Simulation summary

With hybrid DFT (HSE06), we obtain for a sheet of GaIn3Se2Te2 (+1% in-plane uniaxial strain perpendicular to the shortest lattice vector) a theoretical smallest direct gap of 2.062 eV.
Calculations on cubic Cl6Rb2ScTl [Fm-3m, cubic] with hybrid DFT (HSE06) yield a theoretical smallest direct gap of 4.404 eV.
With DFT-PBEsol, we obtain for orthorhombic AsOsP [Pmn21, orthorhombic] (pressurized to 4 GPa) a theoretical smallest direct gap of 1.067 eV.
Calculations on rhombohedral CdGeMgO6Si [R3, rhombohedral] (+2.25% (0001) biaxial strain) with HSE06@PBE yield a theoretical smallest direct gap of 4.150 eV.
Calculations on tetragonal Se4TiZr [P-4m2, tetragonal] (pressurized to 0.5 GPa) with DFT (r2SCAN) yield a theoretical smallest direct gap of 0.354 eV.
With DFT-PBE, we obtain for KLiTe [P4/nmm] (-2% biaxial strain in the (001) plane) a theoretical smallest direct gap of 2.448 eV.
With DFT-PBE, we obtain for GeSiO4 [C2221] (-1% uniaxial strain along [001]) a theoretical smallest direct gap of 4.405 eV.
With DFT-PBE, we obtain for a sheet of Hf3SSe7Zr a theoretical smallest direct gap of 0.524 eV.
With HSE06@PBE, we obtain for Ga6Te2Se3S [Cm] a theoretical smallest direct gap of 1.479 eV.
With PBE0@PBE, we obtain for zincblende zinc sulfide a theoretical smallest direct gap of 3.903 eV. Measurements on it find a band gap of 3.66 eV (β).
With HSE06@PBE, we obtain for orthorhombic Al3B5N8 [Pmm2, orthorhombic] (pressurized to 2 GPa) a theoretical smallest direct gap of 4.936 eV.
Calculations on a sheet of molybdenum disulfide (MoS2) (+0.8% in-plane uniaxial strain perpendicular to the shortest lattice vector) with GLLB-SC yield a theoretical smallest direct gap of 2.404 eV.
Calculations on rhombohedral B4N5Sc [R3m, rhombohedral] with DFT (r2SCAN) yield a theoretical smallest direct gap of 2.446 eV.
With HSE06@PBE, we obtain for a sheet of As4S3Te3 a theoretical smallest direct gap of 0.873 eV.
Calculations on orthorhombic BrClN2Zr2 [Pmm2, orthorhombic] (-0.8% (001) biaxial strain) with DFT (LDA) yield a theoretical smallest direct gap of 1.828 eV.
Calculations on rhombohedral magnesium silicon nitride (MgSiN2) [R-3m, rhombohedral] with AM05 yield a theoretical smallest direct gap of 5.028 eV. Experiment gives MgSiN2 (Pna21) a smallest direct gap of 6.35 eV (film, optical transmittance).
Calculations on tetragonal CdMg4S5 [I-4m2, tetragonal] with DFT-PBE yield a theoretical smallest direct gap of 2.738 eV.
With DFT-PBEsol, we obtain for orthorhombic ClITl2 [Amm2, orthorhombic] (uniaxial strain ∥ [100]: -3%) a theoretical smallest direct gap of 1.656 eV.
Calculations on cubic perovskite calcium titanate (pressurized to 1.5 GPa) with GLLB-SC yield a theoretical smallest direct gap of 4.431 eV. Experimentally, CaTiO3 (orthorhombic perovskite, Pnma) at ambient pressure has a smallest direct gap of 3.5 eV (Gamma-Gamma, approximate).
Calculations on gamma-potassium nitrate (uniaxial strain ∥ [1-100]: +1%) with HSE06@PBE yield a theoretical smallest direct gap of 5.087 eV.
Calculations on 3R-molybdenum diselenide [R3m, rhombohedral] with HSE06@PBE yield a theoretical smallest direct gap of 1.963 eV. Experiment gives MoSe2 (P63/mmc) a smallest direct gap of 1.55 eV (single crystal, 300 K, A exciton transition energy, exciton binding not added, piezoreflectance).
Calculations on a sheet of PbSe2Sn with hybrid DFT (HSE06) yield a theoretical smallest direct gap of 1.562 eV.
Calculations on zinc-blende SiGe [F-43m] with HSE06@PBE yield a theoretical smallest direct gap of 2.499 eV.
With DFT (r2SCAN), we obtain for monoclinic BiSb3Se2Te4 [Pm, monoclinic] a theoretical smallest direct gap of 0.307 eV.